## BaCaMgP2 in P3m1
HSE06 results
theoretical minimum direct band gap: 2.31 eV
bandgap calculated with spin–orbit coupling (SOC): 2.09 eV

## SrTh3Bi4 in Cmmm
r2SCAN results
net magnetization: 0.00 μB/atom

## ScTi5N6 in C2/m
r2SCAN results
net magnetization: 0.00 μB/atom

## CaMn6Sn6 in P6/mmm
r2SCAN results
maximum on-site magnetic moment: 3.77 μB
spontaneous magnetization: 0.00 T
absolute spin polarisation at the Fermi level: 0.00 %
energy gain of the FM state over the most stable alternative spin configuration: -21 meV per magnetic atom

## CaTi2O4 in Cmcm
PBEsol+DMFT at 600 K, paramagnetic results
effective mass enhancement from dynamical mean-field theory: 1.51
γ per formula unit (DMFT): 10.9 mJ/(mol K²)
equal-time local moment from DMFT: 1.333 μB
long-time μ_loc (DMFT): 0.23 μB
Eg (DMFT, paramagnetic): 0.0 eV

## TlSe-type InGaSe2
HSE06 results
theoretical minimum direct band gap: 0.18 eV

## orthorhombic PtSi in Pnma, (101) surface
r2SCAN results
vacuum work function: 5.05 eV
experimental value: PtSi (Pnma): work function 5.4 eV (approximate mid-value of reported values)

## LuFeO3 in P6_3cm
r2SCAN results
compression modulus: 177 GPa

## Re2Co3Al in Cmmm, no spin
r2SCAN results
heat of formation: 0.01 eV/atom

## Ti3V2Ge3 in P63/mcm
r2SCAN results
theoretical band-gap energy: 0.00 eV

## RbCrV2O7 in P2/c
r2SCAN results
average volume per atom: 12.5 Å³/atom

## Y2GaP in Cmcm
r2SCAN results
compression modulus: 79 GPa

## Cu2Mn3TiS8 in R-3m
PBEsol+DMFT at 600 K with a fixed double counting results
magnetic-ion contribution to the states at the poorer edge of the DMFT gap (0 if there is no gap or a wide band sets it): 0.00 %

## Fe7Sb10O18Br8 in P-1
the RPA on the spins' coupling (on r²SCAN+U's orbitals) results
remark: too small to rank the orders
RPA energy difference ΔE = E(AFM) − E(FM): -4 meV per magnetic atom

## scheelite SrWO4
the RPA on the bulk modulus (on r²SCAN's orbitals) results
random phase approximation (RPA) bulk modulus B: 70 GPa
experimental value: bulk modulus 63 GPa (scheelite, powder, ADXRD in diamond-anvil cell)

## Sr2HfS4 in Pbca
r²SCAN+rVV10 results
density ρ: 4.46 g/cc
energy relative to competing phases: 61 meV atom⁻¹
cohesive energy (E_coh): 5.44 eV/atom

## Lu2V2O7 in P-1
r²SCAN+U results
net magnetization: 0.18 μB/atom
experimental value: Lu2V2O7 (pyrochlore, Fd-3m): saturation moment per atom 0.169 μB (4.2 K)

## TiNiGa in P-62m
r2SCAN results
heat of formation: -0.58 eV/atom

## ZrFe4Al in F-43m
derived from the RPA on the volume (on r²SCAN's orbitals) results
density calculated in the random-phase approximation: 6.94 g/cc

## K3Li3P2 in R-3m
r2SCAN results
net magnetization: 0.00 μB/atom

## CuMnTeO6 in P4_2nm
r2SCAN results
net magnetization: 0.22 μB/atom

## In2GeS in I-42d, (211) surface
r2SCAN results
surface formation energy: 0.56 J/m2

## AlSbO3 in R-3
r2SCAN results
compression modulus: 37 GPa

## La5AgS8 in I-4
r2SCAN results
modulus of rigidity: 29 GPa
Young modulus: 75.4 GPa

## HfVO4 in C2/m
r²SCAN+U results
modulus of rigidity: 53 GPa
Young modulus: 143 GPa

## BeGeN2 in Pna21, start: r²SCAN
G0W0@r²SCAN results
lowest direct r2SCAN+G0W0 bandgap: 5.49 eV
difference between the direct and fundamental band gaps (G0W0 from r2SCAN): 0.00 eV
experimental value: BeGeN2 (Pmc21): band gap 4.9 eV (powder, diffuse reflectance)

## La2O2Te in I4/mmm, gap: HSE06, wavelength: 589, thickness: 500
r²SCAN with independent particles and HSE06's gap results
spread of the absorption onset energy E_onset between polarisations: 0.80 eV
abs. coeff. (589 nm): 0.00 per μm
photovoltaic efficiency limit for an absorber thickness of 500 nm: 3.4 %
high-frequency dielectric constant ε∞ in the independent-particle approximation: 5.98
νd: 10.5

## Pt3Ge in I4/mcm
r2SCAN results
density ρ: 17.88 g/cc
energy relative to competing phases: 13 meV atom⁻¹
cohesive energy (E_coh): 5.54 eV/atom
density of states at the Fermi level: 0.17 per eV per atom

## LuFeB4 in Pbam, (041) surface
r2SCAN results
surface formation energy: 2.30 J/m2

## RaSiO3 in P-1
r2SCAN results
compression modulus: 62 GPa

## ScGaTe3 in Cmc2_1
r²SCAN+rVV10 results
compression modulus: 28 GPa

## spinel ZnGa2O4
G0W0 with spin-orbit coupling results
theoretical band-gap energy: 4.98 eV